DFT results

PET-MAD-S 1.6 (machine-learned potential) gives the (010) surface of β-ZrSi (space group Cmcm) (9.9 Å film) an E_surf of 2.0 J/m^2. PBEsol predicts that PbAs2O6 (space group P-31m) has a K0 of 124 GPa. PBE0 gives a neutral Zr-on-Ti antisite (5-fold site) in Pb3ZrTi2O9 (space group Pm) (30-atom cell) a theoretical maximum gap around the Fermi energy of 4.168 eV and a theoretical HOMO-LUMO gap of 4.168 eV. PBE gives VAl (110) (space group P4/mmm, no. 123) (slab thickness = 3.8 Å) a work function Φ of 4.3 eV. r2SCAN gives YNi₂B₂C (100) (space group I4/mmm, no. 139) (slab thickness = 3.5 Å) a work function Φ of 4.4 eV. r2SCANh+D4 predicts that In₃Ga₉Te₂SeS₉ (space group P31m, no. 157) (remark: doubtful: it includes the strain energy of another functional's geometry) has an alloy formation enthalpy from the P3m1 parent compounds InGa₃SeS₃ and InGa₃TeS₃ of -3.321 meV per atom. PBEsol gives PtNiGa₂ (110) (space group P4/mmm, no. 123) (slab thickness = 8.5 Å) (remark: doubtful) an average DOS within approximately ±0.2 eV of the Fermi level of 0.498 states/eV per atom. PBE gives Ru₂Ni (112̄0) (space group P3̄m1, no. 164) (slab thickness = 6.6 Å) (remark: doubtful: it includes the strain energy of another functional's geometry) an E_surf of 2.5 J/m^2. PBEsol gives an O-for-N substitution in Ge₃N₄ (space group I4̄3d, no. 220) (1 out of 16) a lattice constant a of 6.876 Å, an average bond length at the dopant site (3 nearest neighbors) of 1.935 Å and a relative change in mean atomic volume of 1.717 %. PET-OMAD-S (machine-learned potential) gives Mg₂ZnSi₃N₆ (space group P31m, no. 157) a K0 of 164 GPa. PBE predicts that a Pb substitutional in rhombohedral Sb (biaxial ε∥ = -1% on (0001), 3.12% Pb) has an average DOS within approximately ±0.4 eV of the Fermi level of 0.253 states/eV per atom. PBEsol predicts that a (100)-oriented film of CdAl₂ (roughly 7 Å in thickness, corresponding to a {110} face of the cubic parent) has a work function Φ of 4.1 eV. PBEsol predicts that the (101) surface of Cu2TlSe2 (space group I4/mmm) (3.7 Å film) has a work function Φ of 5.2 eV. PBEsol gives a Mn-for-vanadium substitution in TiVGe₄ (space group F222, no. 22) (1 out of 6) an average DOS within approximately ±0.4 eV of the Fermi level of 0.468 states/eV per atom, a spin polarisation near the Fermi level of 5.45 %, a M_tot per cell of 2.843 μ_B and a largest on-site spin moment of 2.305 μ_B. SevenNet-0 (machine-learned potential) predicts that 2H-Ge (101̄0) (6.9 Å layer with hydrogen surface passivation) has a γ (relative to bulk and molecular H₂) of 0.075 J/m^2. r2SCAN+rVV10 predicts that MgZn₂Si₃N₆ (space group Cm, no. 8) has a ΔHf of -0.8 eV atom⁻¹. HSE06@PBE predicts that a sheet of α-GeSe (space group Pnma) (4 layers) has an IP of 4.8 eV. Measurements on GeSe (orthorhombic layered, Pnma) find an ionisation energy of 5.48 eV (XPS). r2SCAN predicts that InAl₂Sb₃ (space group I4̄m2, no. 119) has a volume per atom of 31 Å³/atom. vdW-DF-cx gives TaWS₂Se₂ (space group P6̄m2, no. 187) (remark: doubtful: it includes the strain energy of another functional's geometry) a ΔHf of -0.9 eV atom⁻¹. PBE gives rock-salt ScS (001) (space group Fm3̄m, no. 225) (slab thickness = 10.3 Å) an average DOS within approximately ±0.2 eV of the Fermi level of 0.639 states/eV per atom. LDA gives In3Al4GaAs8 (space group Amm2) an Al–neighbour distance averaged over the 4 closest atoms of 2.450 Å. PBE gives YAlN₂ (112̄0) (space group P3m1, no. 156) (slab thickness = 6.9 Å) an IP of 3.6 eV. LDA predicts that Co₄SiGe (010) (space group P2₁/m, no. 11) (slab thickness = 3.7 Å) has an average DOS within approximately ±0.2 eV of the Fermi level of 1.306 states/eV per atom, a spin polarisation near the Fermi level of -51.52 % and a largest on-site spin moment of 1.277 μ_B. MACE-MPA-0+D3(BJ) (machine-learned potential) gives a sheet of BiSbSeTe2 (space group R3m) (2 layers) a cleavage energy of 0.5 J/m^2.